First-principles data

Li2CPN [Fmm2] by PBEsol → volume 17.8 Å³/atom
iridium oxide (IrO2) [Pa-3] by PBEsol → volume 9.6 Å³/atom; vs expt.: IrO2 (P42/mnm): volume 10.68 Å³/atom (diffraction)